Simulation summary

the Fe2Ni(010) surface (Immm) (slab thickness = 8.4 Å) was studied in DFT (r2SCAN), where its magnetization M equals 2.15 μB/atom.

the MnCu(11-20) surface (R-3m) (slab thickness = 7.7 Å) was studied in DFT-PBE (remark: not the ground state), where its magnetization M equals 1.74 μB/atom.

VPtSi (F-43m) was studied in DFT-PBEsol, where its magnetization M equals 0.33 μB/atom.

Within RPBE, the Na2CuO2(010) surface (Immm) (slab thickness = 9.1 Å) is found to have a magnetization M of 0.00 μB/atom.

A film with its surfaces parallel to the (001) planes of Sr2FeO4 (around 12 Å in thickness, indices relative to the ordered structure's axes, outermost Sr exchanged for Mg) was studied in DFT-PBE, where its magnetization M equals 0.45 μB/atom.

The (11-20) surface of PdNi (R-3m) (6.6 Å film) was studied in DFT-PBEsol, where its magnetization M equals 0.54 μB/atom.

The (111) surface of Fe3Ge (Pm-3m) (6.3 Å film) was studied in DFT-PBE, where its magnetization M equals 1.69 μB/atom.

Within DFT-PBE, W2CrN3 (P1) is found to have a magnetization M of 0.34 μB/atom.

A sheet of MnGa2S4 (R3m) (1 layer) was studied in DFT (LDA), where its magnetization M equals 0.62 μB/atom.

Within DFT-PBEsol, the MnFeB2(100) surface (Pmn2_1) (slab thickness = 7.4 Å) is found to have a magnetization M of 0.78 μB/atom.

Mn2CdSi (P4/mmm) was studied in DFT-PBEsol, where its magnetization M equals 1.11 μB/atom.

The (110) surface of bcc Fe (Im-3m) (5.9 Å film) was studied in DFT (r2SCAN), where its magnetization M equals 2.74 μB/atom.

Within DFT-PBEsol, the CoPt2Ni(110) surface (Pmmm) (slab thickness = 6.4 Å) is found to have a magnetization M of 0.87 μB/atom.

Experiment gives Co2FeSi (Fm-3m) a saturation moment per atom of 1.492 μB (L2_1 Heusler, 5 K, SQUID magnetometry). Heusler Co2FeSi was studied in DFT-PBE, where its magnetization M equals 1.35 μB/atom.

Within DFT-PBE, the (010) surface of Fe3CoNi2 (C2/m) (5.4 Å film) is found to have a magnetization M of 1.93 μB/atom.

Within DFT-PBEsol, the (010) surface of Fe4Ni (Fmmm) (5.9 Å film) is found to have a magnetization M of 2.22 μB/atom.